Computed values

Within DFT (r2SCAN), ZnGa2GeN4 (I-4) is found to have a formation energy of -0.5 eV per atom.
MgZnO2 (P-4m2) was studied in HSEsol, where its calculated band gap equals 3.7 eV. Experimentally, MgZnO2 (alloy, P63mc) has a band gap of 4.5 eV (film).
Within DFT (r2SCAN), SrNiIn4 (Cmcm) is found to have a formation energy of -0.4 eV per atom.
Within r2SCAN+rVV10, W2SiS6 (Aem2) is found to have a volume of 23 Å³ per atom.
La3Bi (Pm-3m) was studied in DFT (r2SCAN), where its bulk modulus equals 45 GPa.
La4Si2O7S3 (I41/amd) was studied in DFT (r2SCAN), where its volume equals 17 Å³ per atom. Experimentally, La4Si2O7S3 (I41/amd) has a volume of 16.44 Å³/atom (diffraction).
Within Boltzmann equation in the hybrid HSE06, YbYHf2Si8C3N11 (P1) (temperature: 300) is found to have a mean lattice thermal conductivity at 300 K by the Boltzmann equation in HSE06 of 2.72 W/(m K), a lattice thermal conductivity in its worst direction at 300 K by the Boltzmann equation in HSE06 of 2.48 W/(m K), a ratio of the best direction's lattice thermal conductivity to the worst's at 300 K by the Boltzmann equation in HSE06 of 1.18, a mean width of the phonons, as a share of their frequency, at 300 K by the Boltzmann equation in HSE06 of 1.91 % and a share of the lattice thermal conductivity that is tunnelling between modes at 300 K by the Boltzmann equation in HSE06 of 16.12 %.
Within DD-r2SCANH with spin-orbit coupling, GaAl(BO3)2 (R-3) is found to have an excess of the least direct gap over the band gap by DD-r2SCANH of 0.00 eV.
Ti2GaB2 (P-6m2) (spin-orbit: if heavy) was studied in phonons alone in r2SCAN, at 300 K, where its phonon-limited resistivity at 300 K in r2SCAN, with any correction for spin-orbit coupling equals 17.91 μΩ cm and its mean free path of electrons at 300 K in r2SCAN, with any correction for spin-orbit coupling equals 9.5 nm.
Mg30CoTiO32 (P4/mmm) was studied in r2SCAN+U (remark: without scattering by spins), where its lattice thermal conductivity along a at 300 K by the Boltzmann equation in r2SCAN+U equals 25.96 W/(m K), its lattice thermal conductivity along b at 300 K by the Boltzmann equation in r2SCAN+U equals 25.96 W/(m K), its lattice thermal conductivity along c at 300 K by the Boltzmann equation in r2SCAN+U equals 27.32 W/(m K), its lattice thermal conductivity in its best direction at 300 K by the Boltzmann equation in r2SCAN+U equals 27.32 W/(m K) and its mean lattice thermal conductivity with one isotope of each element at 300 K by the Boltzmann equation in r2SCAN+U equals 27.27 W/(m K).
Within DFT (r2SCAN), Pr23Ir7Tl4 (P63mc) is found to have a formation energy of -0.5 eV per atom.
Within Meep, on r2SCAN, YZnSn (P63/mmc) is found to have a wire-grid extinction ratio at 365 nm of 33.6 dB and a wire-grid transmittance at 365 nm of 65 %.
Na3Li2SbO5 (C2/m) was studied in DFT (r2SCAN), where its formation energy equals -1.8 eV per atom.
FeP4 (C2221) was studied in DFT (r2SCAN), where its lattice thermal conductivity in its best direction at 300 K by the Boltzmann equation in r2SCAN equals 40.28 W/(m K) and its rise in the lattice thermal conductivity in r2SCAN at 300 K with one isotope of each element equals 0.8 %.
CrTiO2N (Cc) was studied in DFT (r2SCAN), where its largest atomic moment equals 2.30 μB, its magnetisation equals 0.00 T and its lead of parallel spins over the best other order equals -10 meV per magnetic atom.
Li2BaSiS4 (I-42m) was studied in DFT-PBEsol, where its shear modulus equals 23 GPa and its Young's modulus equals 59 GPa.
Within DFT (r2SCAN), AgGaSi2As2P2 (P-4) is found to have a volume of 21 Å³ per atom.
LiAlWMo2O8 (Cmc21) was studied in r2SCAN with the gap of HSE06, with independent particles, where its film's extinction coefficient k at 633 nm equals 0.00 and its film's refractive index n at 633 nm equals 2.71.
A (221)-oriented surface of CuGaTeSe (Cc) was studied in r2SCAN+rVV10, where its surface energy equals 0.6 J/m².
Within DFT (r2SCAN), LiLa3Al6Th4Si6O10 (R3m) is found to have a density of 5.73 g/cm³, a cohesive energy of 6.06 eV/atom and a states at Fermi level of 0.074 per eV per atom.
Within r2SCAN+U, Sr2RhMoO6 (I4/m) (remark: the magnetic order is undecided) is found to have a largest atomic moment of 0.51 μB, a magnetisation of 0.09 T and a lead of parallel spins over the best other order of 1 meV per magnetic atom.
RbAuZn2 (R3m) (spin-orbit: if heavy) was studied in the Boltzmann equation for a metal (r2SCAN, scaled by Ziman's formula, with PBEsol's spin-orbit correction), where its phonon-limited resistivity at 77 K by Ziman's formula in r2SCAN, with any correction for spin-orbit coupling equals 3.41 μΩ cm.
CaTiSiO5 (C2/c) was studied in r2SCAN with independent particles and HSE06's gap, where absorption reaches 1 per μm (remark: by direct transitions alone, 0.12 eV above the indirect gap), where its photon energy at which absorption reaches 1 per μm equals 4.86 eV.
C40 TiSi2 (spin-orbit: if heavy) was studied in phonons alone in r2SCAN, at 300 K, where its phonon-limited resistivity at 300 K in r2SCAN, with any correction for spin-orbit coupling equals 13.69 μΩ cm and its mean free path of electrons at 300 K in r2SCAN, with any correction for spin-orbit coupling equals 9.7 nm.
Within r2SCAN+rVV10, Rb11Ag3O5 (R3m) is found to have a magnetic moment of 0.0 μB per atom.
A (21-31)-oriented surface of W2ReC3 (P-62c) was studied in DFT-PBEsol, where its surface energy equals 4.1 J/m².
Within r2SCAN+D4, 3R-WS2 is found to have a calculated band gap of 1.2 eV. Experimentally, it has an optical gap of 2.07 eV (3R).
Within r2SCAN+U, CuFeO2 (Pna21) is found to have a bulk modulus of 87 GPa. Experiment gives CuFeO2 (delafossite) a bulk modulus of 156 GPa (powder, 3rd-order Birch-Murnaghan fit to 10 GPa, high-pressure XRD).
Rb2Si2O5 (P21/c) was studied in DFT (r2SCAN), where its formation energy equals -2.7 eV per atom. Experimentally, Rb2Si2O5 (phase not stated) has a formation enthalpy of -587.5 kcal/mol (298 K).
Within r2SCAN+U, AlV3O6F2 (C2/m) is found to have a largest atomic moment of 1.46 μB, a magnetisation of 0.37 T and a lead of parallel spins over the best other order of 13 meV per magnetic atom.
TlCu2SbS4 (Ama2) was studied in hybrid DFT (HSE06), where its calculated least direct gap equals 2.01 eV, its calculated band gap with spin-orbit coupling equals 1.98 eV, its density equals 4.98 g/cm³ and its energy above competing phases equals 29 meV/atom.
Within linear response in r2SCAN, Nb13Ge3 (Fm-3) (spin-orbit: if heavy) is found to have an electron-phonon coupling λ of 1.19.